{"compound": "ordered Ca₀.₂₅Sr₀.₇₅S", "space_group": "Cmmm, No. 65", "method": "DFT-PBEsol", "remark": "without LO-TO splitting", "top zone-centre optical mode [cm-1]": 259}
{"compound": "LaMgNi2Ga2", "space_group": "P-3m1", "system": "at 9 GPa", "method": "HSEsol", "remark": "without LO-TO splitting", "top zone-centre optical mode [cm-1]": 351}
{"compound": "SrSnSeO6", "space_group": "P312", "system": "on the lattice of SrSnTeO6", "method": "PBE0-1/3", "remark": "without LO-TO splitting", "top zone-centre optical mode [cm-1]": 698}
{"compound": "LaIn2BiTe4", "space_group": "P2/m", "system": "+2.4% biaxial strain in the (001) plane", "method": "DFT-PBEsol", "remark": "without LO-TO splitting", "top zone-centre optical mode [cm-1]": 129}
{"compound": "LaY₂Cu", "space_group": "P4mm, No. 99", "method": "HSE12s", "remark": "without LO-TO splitting", "top zone-centre optical mode [cm-1]": 132}
{"compound": "ordered In₀.₂₅Ga₀.₇₅P", "space_group": "Pm, No. 6", "system": "under 3 GPa pressure", "method": "PET-OMat-S (machine-learned potential)", "remark": "without LO-TO splitting", "top zone-centre optical mode [cm-1]": 385}
{"compound": "Hg₂ZnSeTe₂", "space_group": "Imm2, No. 44", "system": "uniaxial strain ε = -1.2% along [100]", "method": "DFT-r2SCAN", "remark": "without LO-TO splitting", "top zone-centre optical mode [cm-1]": 179}
{"compound": "Ta₂WB₄", "space_group": "Immm, No. 71", "method": "SevenNet-l3i5 (machine-learned potential)", "remark": "without LO-TO splitting", "top zone-centre optical mode [cm-1]": 664}
{"compound": "Be2CdHgTe4", "space_group": "I-4", "method": "DFT-r2SCAN", "remark": "without LO-TO splitting", "top zone-centre optical mode [cm-1]": 446}
{"compound": "MgAl₂Se₄", "space_group": "P4̄2m, No. 111", "method": "DFT-r2SCAN", "remark": "without LO-TO splitting", "top zone-centre optical mode [cm-1]": 418}
{"compound": "ScTiO", "space_group": "P4/nmm, No. 129", "method": "DFT-HSE06", "remark": "without LO-TO splitting", "top zone-centre optical mode [cm-1]": 430}
{"compound": "Pb₂CdSn₂S₅", "space_group": "R3̄m, No. 166", "system": "-0.75% biaxial strain parallel to (0001)", "method": "PET-MAD-S 1.6 (machine-learned potential)", "remark": "without LO-TO splitting", "top zone-centre optical mode [cm-1]": 256}
{"compound": "CsCl-type TiCo", "system": "applied [001]–[110] shear of +4.5%", "method": "DFT-r2SCAN", "remark": "without LO-TO splitting", "top zone-centre optical mode [cm-1]": 257}
{"compound": "ordered Hg₀.₅Zn₀.₅Se₀.₂₅Te₀.₇₅", "space_group": "P4̄m2, No. 115", "method": "DFT-PBEsol", "remark": "without LO-TO splitting", "top zone-centre optical mode [cm-1]": 187}
{"compound": "ZrTaFe₂", "space_group": "P4/mmm, No. 123", "system": "same cell size and shape as ZrTaRu₂", "method": "HISS", "remark": "doubtful; without LO-TO splitting", "top zone-centre optical mode [cm-1]": 225}
{"compound": "CuSiP₂", "space_group": "P4̄m2, No. 115", "method": "DFT (LDA)", "remark": "without LO-TO splitting", "top zone-centre optical mode [cm-1]": 526}
{"compound": "WC-type ZrS", "method": "HISS", "remark": "without LO-TO splitting", "top zone-centre optical mode [cm-1]": 341}
{"compound": "Hf₂Ge", "space_group": "I4/mcm, No. 140", "method": "HISS", "remark": "without LO-TO splitting", "top zone-centre optical mode [cm-1]": 254}
{"compound": "Ta₅Au", "space_group": "Cmmm, No. 65", "method": "EAM (force field)", "remark": "doubtful: it relaxed to a cell whose proportions differ from the given one's by over 8%; without LO-TO splitting", "top zone-centre optical mode [cm-1]": 152}
{"compound": "Ti₃NiN", "space_group": "Cmcm, No. 63", "method": "DFT-HSE06", "remark": "without LO-TO splitting", "top zone-centre optical mode [cm-1]": 586}
{"compound": "CuGaI₄", "space_group": "I4̄, No. 82", "method": "CHGNet 0.3.0+D3(BJ) (machine-learned potential)", "remark": "doubtful: it relaxed to a cell whose proportions differ from the given one's by over 8%; without LO-TO splitting", "top zone-centre optical mode [cm-1]": 167}
{"compound": "ordered GeS₀.₅Te₀.₅", "space_group": "Pmn2₁, No. 31", "method": "r²SCAN+rVV10", "remark": "without LO-TO splitting", "top zone-centre optical mode [cm-1]": 312}
{"compound": "Ba2Cu", "space_group": "P-3m1", "method": "DFT-r2SCAN", "remark": "without LO-TO splitting", "top zone-centre optical mode [cm-1]": 108}
{"compound": "MgHf₃N", "space_group": "Pm3̄m, No. 221", "method": "DFT-PBEsol", "remark": "without LO-TO splitting", "top zone-centre optical mode [cm-1]": 547}
{"compound": "KHg₂InSe₄", "space_group": "I222, No. 23", "system": "applied [100]–[010] shear of +4.5%", "method": "DFT-PBEsol", "remark": "without LO-TO splitting", "top zone-centre optical mode [cm-1]": 242}
{"compound": "La2YFe3Si6", "space_group": "C2/m", "system": "+2.25% shear strain between [100] and [010]", "method": "PET-OMAD-S (machine-learned potential)", "remark": "without LO-TO splitting", "top zone-centre optical mode [cm-1]": 397}
{"compound": "GaAlB2P4", "space_group": "Pm", "method": "DFT-r2SCAN", "remark": "without LO-TO splitting", "top zone-centre optical mode [cm-1]": 720}
{"compound": "Ag₄Pt₂GaGe", "space_group": "P6̄m2, No. 187", "method": "SevenNet-l3i5 (machine-learned potential)", "remark": "without LO-TO splitting", "top zone-centre optical mode [cm-1]": 192}
{"compound": "Ge₃C₅", "space_group": "P1, No. 1", "method": "DFT-PBEsol", "remark": "without LO-TO splitting", "top zone-centre optical mode [cm-1]": 1393}
{"compound": "Na₂Li₂CaP₂", "space_group": "R3̄m, No. 166", "system": "same cell size and shape as Na₂Li₂SrP₂", "method": "SG4", "remark": "without LO-TO splitting", "top zone-centre optical mode [cm-1]": 393}
{"compound": "InSb", "system": "+3.6% [110] uniaxial strain, lateral dimensions fixed", "method": "DFT-PBEsol", "remark": "without LO-TO splitting", "top zone-centre optical mode [cm-1]": 169, "experimental value": "unstrained InSb (zincblende, F-43m): highest zone-centre phonon = 179.6 cm⁻¹ (300 K, polarized micro-Raman)"}
{"compound": "double perovskite MgLa₂GeO₆", "system": "under 15 GPa pressure", "method": "PBE0", "remark": "without LO-TO splitting", "top zone-centre optical mode [cm-1]": 822}